Computed values

When SrAu$_{2}$O$_{4}$ (space group I4$_{1}$/a) is calculated with hybrid DFT (HSE06), the calculated bandgap is 3.33 eV.
We ran hybrid DFT (HSE06) on CsNaHfTe$_{3}$ (space group Cmcm) and found that its calculated bandgap is 0.90 eV.
When AlGeO$_{3}$ (space group P$\bar{3}$1m) is calculated with hybrid DFT (HSE06), the calculated bandgap is 5.04 eV.
When AgAuS (space group P2$_{1}$/m) is calculated with hybrid DFT (HSE06), the calculated bandgap is 1.08 eV.
When TlNbCl$_{6}$ (space group C2/c) is calculated with hybrid DFT (HSE06), the calculated bandgap is 3.17 eV.
When Ag$_{2}$Ga$_{2}$SeS$_{3}$ (space group C2) is calculated with hybrid DFT (HSE06), the calculated bandgap is 2.03 eV.
When chalcopyrite MgSnAs$_{2}$ (space group I$\bar{4}$2d) is calculated with hybrid DFT (HSE06), the calculated bandgap is 1.16 eV.
We ran hybrid DFT (HSE06) on NaBC (space group P6$_{3}$/mmc) and found that its calculated bandgap is 1.69 eV.
When Al$_{2}$CO (space group Pna2$_{1}$) is calculated with an optimally tuned hybrid, the calculated bandgap is 4.52 eV.
We ran r²SCAN+D4 on alpha-Hg$_{2}$MoO$_{4}$ and found that its calculated bandgap is 1.99 eV.
When SrCu(AsO$_{4}$)F (space group P2$_{1}$2$_{1}$2$_{1}$) is calculated with r²SCAN+U, the calculated bandgap is 2.37 eV.
When 1T-ZrSe2 (space group P-3m1) is calculated with hybrid DFT (HSE06), the calculated bandgap is 0.82 eV. In the lab, ZrSe2 (P-3m1) shows a band gap of 1.2 eV (1T).
When B4C (space group Cm) is calculated with DD-RSH-CAM, the calculated bandgap is 4.04 eV. Experimentally, B4C (R-3m) has a band gap of 2.09 eV (optical measurements).
We ran r²SCAN+rVV10 on AgZnGaTe$_{3}$ (space group Cm) and found that its calculated bandgap is 0.51 eV.
We ran r²SCANh on Ba$_{2}$Lu$_{2}$O$_{5}$ (space group Ima2) and found that its calculated bandgap is 3.48 eV.
We ran G0W0 with spin-orbit coupling on In$_{3}$PTe$_{3}$ (space group R3m) and found that its calculated bandgap is 1.56 eV.